Simulation summary

Task: estimate the DFT-PBEsol result for Ag2Ti5C3 [R-3m, rhombohedral].
Answer: calculated band gap 0.00 eV

Q: What does rev-vdW-DF2 give for Na2N [Immm, orthorhombic]?
A: The formation energy is -0.02 eV per atom.

Task: estimate the DFT-r2SCAN result for La4O4S3 [Amm2].
Answer: formation energy -3.15 eV per atom

Q: What does DFT-HSE06 give for ordered SrMg2In0.75Ga0.75Al0.5N4 [Pm, monoclinic]?
A: The calculated least direct gap is 2.57 eV.

Q: What does phonons at Γ and the response to a field (r2SCAN) give for AuCuSiTe3 [P21, monoclinic] (temperature: 600, bands: hse06, carriers: electrons, doping: 19)?
A: The static permittivity, as AMSET was given it is 17.1 and the polar phonon's effective energy is 14 meV.

Task: estimate the DFT-r2SCAN result for BaCaTaN3 [Cc].
Answer: formation energy -1.37 eV per atom

Q: What does DFT-r2SCAN give for In3GaSe3 [Pnnm]?
A: The density is 5.56 g/cm³, the energy above competing phases is 79 meV/atom and the cohesive energy is 3.03 eV/atom.

Task: estimate the Boltzmann equation in r2SCAN+rVV10 result for BeZnS2 [P-4m2, tetragonal] (temperature: 300).
Answer: mean lattice thermal conductivity at 300 K by the Boltzmann equation in r2SCAN 29.20 W/(m K), lattice thermal conductivity in r2SCAN with dispersion forces at 300 K in the worst direction 21.9 W/(m K), ratio of the best direction's lattice thermal conductivity to the worst's at 300 K by the Boltzmann equation in r2SCAN 1.50, mean width of the phonons, as a share of their frequency, at 300 K by the Boltzmann equation in r2SCAN 0.59 % and share of the lattice thermal conductivity that is tunnelling between modes at 300 K by the Boltzmann equation in r2SCAN 0.26 %

Q: What does DFT-HSE06 give for RbZnIn2P3 [P42/mmc] (temperature: 300)?
A: The lattice thermal conductivity in its best direction at 300 K by the Boltzmann equation in HSE06 is 1.21 W/(m K), the mean lattice thermal conductivity with one isotope of each element at 300 K by the Boltzmann equation in HSE06 is 1.12 W/(m K), the share of the heat-carrying phonons' scattering that is by four-phonon collisions in HSE06 at 300 K is 19 %, the free path beyond which half of the heat is carried at 300 K by the Boltzmann equation in HSE06 is 3.5 nm, the lattice thermal conductivity along a at 300 K by the Boltzmann equation in HSE06 is 1.06 W/(m K) and the lattice thermal conductivity along b at 300 K by the Boltzmann equation in HSE06 is 1.06 W/(m K).

Q: What does DFT-r2SCAN give for Cu5S2Cl3 [Cm, monoclinic]?
A: The bulk modulus is 56 GPa.

Task: estimate the vdW-DF3-opt2 result for GaGeAsS [P-6m2, hexagonal].
Answer: magnetic moment 0.00 μB per atom

Task: estimate the DFT-r2SCAN result for Al4Li [I4/m, tetragonal].
Answer: shear modulus 41 GPa and Young's modulus 103 GPa

Task: estimate the r2SCAN+D4 result for PtBi2 [P31m].
Answer: shear modulus 20 GPa and Young's modulus 54 GPa

Task: estimate the Meep, on r2SCAN result for PtIrSb3 [R-3, rhombohedral].
Answer: contrast of the mask's dense lines 93.9 % and mask's difference in best focus between two pitches 9.1 nm

Task: estimate the DFT-r2SCAN result for LuOSe [C2/m, monoclinic].
Answer: volume 17.8 Å³ per atom

Task: estimate the G0W0@r2SCAN result for tetragonal molybdenum monoboride.
Answer: lifetime of electrons at 2 eV by G0W0 6.2 fs, inelastic mean free path of electrons at 2 eV by G0W0 2.1 nm, inelastic mean free path of electrons at 5 eV by G0W0 0.9 nm, lifetime of holes at 2 eV by G0W0 10.9 fs and inelastic mean free path of holes at 2 eV by G0W0 5.2 nm

Task: estimate the DFT-r2SCAN result for B2 CuSc [Pm-3m, cubic].
Answer: magnetic moment 0.00 μB per atom

Q: What does DFT-r2SCAN give for SrTcO3 [Pm-3m]?
A: The bulk modulus is 191 GPa.

Q: What does r2SCAN+rVV10 give for CuScS2 [P3m1]?
A: The magnetic moment is 0.00 μB per atom.

Q: What does r2SCAN+rVV10 give for SiP [P63/mmc]?
A: The volume is 20.6 Å³ per atom.
Experimentally, SiP (Cmc21) has a volume of 20.64 Å³/atom (293 K, diffraction).

Q: What does DFT-r2SCAN give for NbKO2 [P63/mmc, hexagonal]?
A: The magnetic moment is 0.00 μB per atom.

Q: What does Boltzmann equation in r2SCAN give for AlFeN2 [P-4m2, tetragonal] (temperature: 300)?
A: The mean width of the phonons, as a share of their frequency, at 300 K by the Boltzmann equation in r2SCAN is 0.38 % and the share of the lattice thermal conductivity that is tunnelling between modes at 300 K by the Boltzmann equation in r2SCAN is 0.05 %.

Q: What does r2SCAN+U give for CuHg3O4 [P-4] (remark: the magnetic order is undecided)?
A: The largest atomic moment is 0.65 μB, the magnetisation is 0.00 T and the lead of parallel spins over the best other order is -1 meV per magnetic atom.

Q: What does DFT-r2SCAN give for LiGaGe2N4 [I-42m]?
A: The Debye mean of the sound speeds is 4.83 km/s, the highest sound speed in any direction is 8.42 km/s, the lowest sound speed in any direction is 3.05 km/s, the acoustic impedance of a polycrystal is 40.6 MRayl and the least lattice thermal conductivity at 300 K by Cahill's model is 1.43 W/(m K).